We ran AM05 on the (11-20) surface of CaAuSb (P63mc) (7.0 Å film) and found that its IP is 3.80 eV.
When a thin film exposing the (100) face of Cs2F5MoO (~10 Å thick ({110} of the parent cubic lattice), outermost F replaced by Br) is calculated with DFT-PBEsol, the IP is 5.01 eV.
When the (100) face of N3TaZn2 (No. 36) (d_slab = 9.7 Å) is calculated with DFT-HSE06, the IP is 6.23 eV.
When the (010) face of HfMn2O8W (No. 65) (d_slab = 7.0 Å) is calculated with DFT-r2SCAN (remark: not the ground state), the IP is 6.70 eV.
When the (10-10) face of Cd3S2Se (No. 186) (d_slab = 7.3 Å) is calculated with DFT (LDA), the IP is 5.98 eV.
We ran r2SCAN+D3(BJ) on the (110) surface of BaVS3 (C2221) (22.9 Å film) (remark: doubtful: the result may have an error that comes from the set-up or the analysis) and found that its IP is 3.80 eV.
When the (100) face of Cd3S3Te2Zn2 (No. 119) (d_slab = 4.2 Å) is calculated with DFT-r2SCAN, the IP is 5.34 eV.
We ran DFT-r2SCAN on the (010) face of Cd3CsLiO4 (No. 8) (d_slab = 5.6 Å) and found that its IP is 4.58 eV.
When a thin film exposing the (010) face of NiRb2S2 (around 11 Å in thickness, indices relative to the ordered structure's axes, outermost S exchanged for O) is calculated with SOGGA, the IP is 2.28 eV.
We ran WC on the (100) face of RbCaCl3 (rubidium calcium chloride) (No. 127) (d_slab = 3.7 Å) and found that its IP is 6.17 eV.
When the (110) surface of NaCdAs (F-43m) (9.2 Å film) is calculated with DFT-HSE06, the IP is 3.89 eV.
Experiment gives SrTiO3 (cubic perovskite, Pm-3m) an ionisation energy of 7.5 eV ((001) face, photoelectron spectroscopy). When the (11-20) face of SrTiO3 (STO) (No. 148) (d_slab = 8.0 Å) is calculated with DFT-r2SCAN, the IP is 6.05 eV.
When the (001) face of Ga2GeO5 (No. 63) (d_slab = 14.4 Å) is calculated with DFT-PBEsol, the IP is 7.05 eV.
We ran WC on the (11-20) face of MgCN2 (magnesium cyanamide) (No. 194) (d_slab = 4.9 Å) and found that its IP is 4.81 eV.
We ran DFT-HSE06 on the (001) surface of Nb4GeSe8 (F-43m) (10.4 Å film) and found that its IP is 5.11 eV.
When the (010) surface of CdHgZn2Te4 (Cm) (8.8 Å film) is calculated with HSE12, the IP is 5.89 eV.
We ran DFT-PBEsol on the (11-20) surface of NdTlS2 (R-3m) (4.1 Å film) and found that its IP is 4.45 eV.
We ran DFT (LDA) on the (11-20) face of ordered GaP0.5Sb0.5 (No. 156) (d_slab = 10.2 Å) and found that its IP is 5.01 eV.
We ran rev-vdW-DF2 on a 2D sheet of S6Sn2Te (No. 162) (2 monolayers) and found that its IP is 6.21 eV.
We ran HISS on the (100) face of As2Te2TiZr (No. 44) (d_slab = 3.6 Å) and found that its IP is 4.90 eV.
We ran DFT-PBEsol on the (110) face of Cl6Cs2Mn (No. 225) (d_slab = 10.7 Å) and found that its IP is 6.73 eV.
When the (100) face of HgTe3Zn2 (No. 119) (d_slab = 4.4 Å) is calculated with DFT-HSE06, the IP is 5.61 eV.
When a 2D sheet of Hf2S5SeTi is calculated with HSEsol, the IP is 6.60 eV.
When the (100) surface of Cs2PtH4 (P42/mnm) (12.2 Å film) is calculated with vdW-DF3-opt1, the IP is 4.39 eV.